Computed values

Calculations on Co2MgSi (Fm-3m) with HSE06 (remark: doubtful: it includes the strain energy of another functional's geometry) yield a heat of formation of -0.11 eV atom⁻¹.
With PBEsol0, we obtain for Mg4La4N4SO3 (Cm) a computed electronic band gap of 2.51 eV.
Calculations on Al3As3Ga3PSb2 (Cm) (uniaxially strained by +3% along [100]) with evGW0@PBEsol yield a computed electronic band gap of 1.32 eV.
Calculations on InLuSr2Te4 (P2/m) (at 3 GPa) with v2-sregTM yield a reflectivity at 589 nm of 31.56 %, a n at 589 nm of 3.351, an Im(ñ) at 589 nm of 0.809, a n at 193 nm of 1.230 and an Im(ñ) at 193 nm of 2.158.
With HSE06+D3(BJ), we obtain for C3H6N6O5 (P2_1/c) (at 1.5 GPa) (remark: doubtful) an electron effective mass m* of 7.66 m_e.
Calculations on InGa6As3Sb4 (R3m) (-2% biaxial strain in the (0001) plane) with r2SCAN yield a strain energy per atom of 9.238 meV per atom and a mean in-plane stress σ_∥ (positive = tensile) of -2.735 GPa.
Calculations on InMg2MoO6 (R3) (biaxially strained by +1% in the (0001) plane) with HSE06 yield a volume per atom of 11.2 Å³/atom.
With HSE06, we obtain for Pb4Se3Te3Zn2 (C2/m) (at 1.5 GPa) a computed direct gap E_g,dir of 1.137 eV.
With TM, we obtain for CaNiSi2 (Cmcm) an electronic density of states near the Fermi level (within about 0.2 eV) of 0.404 states/eV per atom.
Calculations on HgCd5S4Te2 (P3m1) with BEEF-vdW yield a lowest optical phonon frequency at Γ (imaginary shown as negative) of 16.16 1/cm.
Calculations on Mg4GaPb (P4/mmm) with r2SCAN yield a volume per atom of 24.4 Å³/atom.
Calculations on Cu3TiZr2 (P4/mmm) with HSE12s yield a volume per atom of 16.8 Å³/atom.
With PBEsol, we obtain for Fe2Ir3 (C2/m) (up-up-down spin configuration) a computed electronic band gap of 0.00 eV.
Calculations on CuPt7 (Fm-3m) (uniaxially strained by -2% along [111]) with PBEsol yield a volume per atom of 14.6 Å³/atom. As measured, unstrained CuPt7 (Fm-3m) has a volume of 14.77 Å³/atom (diffraction).
Calculations on NbAu (Pnma) with PET-OMat-S (machine-learned potential) yield a bulk modulus of 173 GPa.
Calculations on elemental silver (Pm-3n) with rMS-RPBEl yield an electronic density of states near the Fermi level (within about 0.2 eV) of 0.280 states/eV per atom.
With PBEsol, we obtain for AgBiNi3Sb2 (Cm) (uniaxially strained by +1.5% along [001]) a volume per atom of 17.8 Å³/atom.
Calculations on C4H3N3 (Pc) (uniaxially strained by +3% along [001]) with N12 (remark: doubtful) yield a harmonic mean of the directional hole effective masses of 6.749 m_e.
Calculations on dicalcium cuprate (Immm) with HSE06 yield an electronic density of states near the Fermi level (within about 0.2 eV) of 0.087 states/eV per atom.
With LDA, we obtain for Mn3O6W (R-3) (uniaxially strained by -1% along [11-20]) (remark: not the ground state) a magnetic moment per atom of 1.50 μB per atom.
With LAK, we obtain for ordered W0.5Mo0.5Co3 (P-6m2) (remark: doubtful: it includes the strain energy of another functional's geometry) a heat of formation of 0.33 eV atom⁻¹.
Calculations on EuNiPb3 (I4mm) with PBEsol yield a magnetic moment per atom of 1.39 μB per atom.
With r²SCAN+rVV10, we obtain for TaMoN2 (Pmm2) an electronic density of states near the Fermi level (within about 0.2 eV) of 0.374 states/eV per atom and an average Fermi velocity of 4.572 10⁵ m/s.
With r2SCAN, we obtain for B2Ca2O7Si (P-42_1m) (uniaxially strained by -1% along [100]) a lattice constant c of 4.829 Å, a mass density of 3.310 g/cm^3, a mean nearest-neighbour distance of 1.635 Å, a minimum first-shell coordination distance d_min of B of 1.386 Å, a maximum distance from B to its first-shell neighbors of 1.585 Å and a strain averaged over the two transverse directions of 0.255 %. Experiment gives unstrained B2Ca2O7Si (P-421m) a = 7.125, c = 4.818 Å (diffraction).
Calculations on Ga2MgTe4 (I422) (at 2 GPa) with r2SCAN yield a unit cell dimension a of 7.769 Å, a lattice constant c of 6.576 Å, a mass density of 5.641 g/cm^3, a mean nearest-neighbour distance of 2.715 Å, a minimum first-shell coordination distance d_min of Te of 2.621 Å and a maximum distance from Te to its first-shell neighbors of 2.621 Å.
With HSE06, we obtain for BaSr2Hg4 (Immm) (-3% biaxial strain in the (001) plane) a computed electronic band gap of 0.00 eV.
With EAM (force field), we obtain for FeCoNi2 (Pmm2) a lowest optical phonon frequency at Γ (imaginary shown as negative) of 148.3 1/cm.
With r²SCAN+D3(BJ)-ATM, we obtain for C18H12N4 (P-1) (at 2 GPa) a volume per atom of 9.4 Å³/atom. In experiments on C18H12N4 (P-1) at ambient pressure, the volume is 11.19 Å³/atom (295 K, diffraction).
Calculations on Bi2GeIn4Te (I-42m) with PBEsol (remark: without LO-TO splitting) yield a highest Γ-point phonon frequency of 214 1/cm.
With PBEsol, we obtain for MgAuP (P63/mmc) a heat of formation of -0.32 eV atom⁻¹.
Calculations on L10 FeNi with r2SCAN yield an electronic density of states near the Fermi level (within about 0.2 eV) of 0.571 states/eV per atom, an average Fermi velocity of 5.243 10⁵ m/s, a spin polarization P close to the Fermi level of -50.91 % and a maximum atom-resolved spin moment of 2.841 Bohr magnetons. When Fe0.5Ni0.5 (alloy, Fm-3m) is measured, the ordered moment is 2.6 μB (for Fe, neutron diffraction and magnetometry).
Calculations on CeORuSb (P4/nmm) (fixed CeRuAsO cell) with PBEsol yield a bulk modulus of 167 GPa.